DFT results

r²SCAN gives the (111) facet of fcc Ag (7.2 Å thin film) (remark: doubtful: it includes the strain energy of another functional's geometry) a surface energy of 0.94 J/m2. In experiments on Ag (Fm-3m), the mean surface energy is 1.14 J/m².
PBE+D3(BJ) predicts that a neutral Hf interstitial in Hf2S3Se (P3m1) (24-atom cell) has a largest shift of a host atom of 0.153 Å.
GGA-PBE predicts that a substitutional Sb impurity at the Te site (SbTe) (site 3 of 4) in ordered W$_{0.5}$Mo$_{0.5}$SeTe (P3m1) (1 out of 12) (remark: doubtful: it includes the strain energy of another functional's geometry) has a substitution energy of 1.24 eV.
LDA predicts that MoGeSi (I4mm) has a formation energy of -0.32 eV/atom.
vdW-DF2 gives PdPtS$_{2}$ (I4$_{1}$22) a bulk modulus of 84 GPa.
GGA-PBEsol predicts that ordered Na$_{0.5}$Li$_{0.5}$Si$_{2}$N$_{3}$ (Cm) has a volume of 10.2 Å³/atom.
GGA-PBE predicts that Pt$_{3}$Au$_{2}$Ag (Amm2) has a density of states within about 0.4 eV of the Fermi level of 0.536 states/eV per atom.
RPBE predicts that the (0001) surface of alpha-quartz SiO2 (P3221) (7.3 Å film) has an electron affinity of 4.62 eV. Experimentally, SiO2 (amorphous) has an electron affinity of 0.9 eV (300 K, approximate).
PBE+D3(BJ) predicts that a substitutional B impurity at the Ge site (BGe) in BaGeF$_{6}$ (R$\bar{3}$m) (+1.6% biaxial strain in the (0001) plane, 1/4 doping) has a net spin moment of the cell of 1 μB and a largest spin moment on one atom of 0.388 μB.
GGA-PBE predicts that enargite Cu$_{3}$AsS$_{4}$ has a density of 4.338 g/cm³, a mean distance to the nearest neighbour of 2.292 Å, a lattice constant a of 7.484 Å, a lattice constant b of 6.496 Å, a lattice constant c of 6.201 Å and a mean distance from As to its 4 nearest neighbours of 2.291 Å. When Cu3AsS4 (Pmn21) is measured, the density is 4.463 g/cm³ (enargite, 299 K) and a = 7.413, b = 6.44, c = 6.158 Å (diffraction, on the paper's own axes).
r²SCAN predicts that the (100) surface of costibite CoSbS (Pmn21) (8.9 Å film) (remark: doubtful: it includes the strain energy of another functional's geometry) has a surface energy of 1.28 J/m2.
LDA predicts that the (110) surface of bcc Fe (Im-3m) (3.9 Å film) has a density of states within about 0.2 eV of the Fermi level of 1.413 states/eV per atom, a spin polarisation near the Fermi level of -20.87 % and a largest spin moment on one atom of 2.363 μB.
vdW-DF gives an isolated sheet of ordered In$_{0.5}$Ga$_{0.5}$S (R3m) (3-layer-thick film) a cleavage energy of 0.25 J/m2.
LDA (VWN) gives a (111)-cut slab of Ni$_{3}$Fe (t ≈ 10 Å, outermost Ni atoms replaced with Pt) (remark: doubtful) a spin polarisation near the Fermi level of -48.96 %.
rigid-ion Morse (force field) predicts that Fe2O3 (R-3c) has a volume of 9.5 Å³/atom. Measurements on it find a volume of 10.06 Å³/atom (diffraction).
WC gives the (110) facet of Mo$_{2}$Cr (I4/mmm) (6.5 Å thin film) (remark: doubtful) a calculated band gap of 0.00 eV.
GGA-PBEsol predicts that Hf2TaNbTi4O16 (Imm2) has a magnetic moment of 0.08 μB/atom.
GGA-PBE gives NiCu3 (Fm-3m) a lattice constant a of 5.714 Å.
GGA-PBEsol gives the (100) facet of In$_{2}$AlSb$_{3}$ (I$\bar{4}$m2) (6.8 Å thin film) a mean distance to the nearest neighbour of 2.749 Å, a distance between the film's outermost nuclei of 5.178 Å and a shortest distance between two atoms of 2.658 Å.
PET-OMat-S (machine-learned potential) gives Cd2Hg2SeTe3 (P3m1) a shear modulus (Hill average) of 13.02 GPa, a Young's modulus (Hill average) of 34.76 GPa, an elastic constant C11 of 53.78 GPa, an elastic constant C12 of 29.11 GPa, an elastic constant C13 of 22.18 GPa and an elastic constant C33 of 60.97 GPa.
revPBE predicts that the (001) facet of rocksalt TiN (Fm$\bar{3}$m) (10.6 Å thin film) has a work function of 2.72 eV. In experiments on TiN (Fm-3m), the work function is 3.74 eV (approximate value).
GGA-PBE gives a neutral Mo vacancy defect (VMo) (next to 8 Mo) in TiMo$_{6}$ (P$\bar{1}$) (28-atom simulation cell) a density of states within about 0.4 eV of the Fermi level of 0.768 states/eV per atom.
HSE06@PBE gives an isolated sheet of MoO$_{3}$-II (P2$_{1}$/m) (2-layer-thick film) a calculated band gap of 3.28 eV. In experiments on bulk MoO3 (Pnma), the band gap is 2.9 eV (crystalline).
GGA-PBEsol predicts that Al substituting for Ni (next to 3 Co, 8 Fe and 1 Ni) in Fe2CoNi (Pmm2) (1 in 6) (remark: doubtful) has a substitution energy of -0.84 eV.
r²SCAN gives a substitutional Ag impurity at the Pt site (AgPt) in L11 PtCu (25% Ag doping) a density of states within about 0.4 eV of the Fermi level of 0.425 states/eV per atom.
HSE06@PBE predicts that a sheet of WSeTe (P-3m1) (3 layers) has a calculated smallest direct gap of 1.971 eV.
GGA-PBEsol predicts that MgGdGa (P$\bar{6}$2m) has a lattice constant a of 7.249 Å and a lattice constant c of 4.419 Å.
GGA-PBEsol gives Zn substituting for Si in Pt2Si (I4/mmm) (1 in 8) a density of states within about 0.4 eV of the Fermi level of 0.268 states/eV per atom.
GGA-PBE predicts that a neutral Tl vacancy defect (VTl) in Pt$_{5}$TlSi (P4/mmm) (+2.25% biaxial strain in the (001) plane of the ordered structure, 28-atom supercell, referenced to the pure elements) (remark: doubtful: it includes the strain energy of another functional's geometry) has a formation energy of 1.64 eV.
LDA gives an isolated sheet of beta-GaS (P6$_{3}$/mmc) (3-layer-thick film) an electron affinity of 4.10 eV.
revPBE+D3(BJ) gives Rb3Bi (P63/mmc) (remark: doubtful: it includes the strain energy of another functional's geometry) a formation energy of -0.32 eV/atom.
GGA-PBEsol predicts that ordered In$_{0.5}$Al$_{0.25}$Ga$_{0.25}$As$_{0.75}$Sb$_{0.25}$ (Pm) (remark: doubtful) has an elastic Debye temperature of 257.9 K.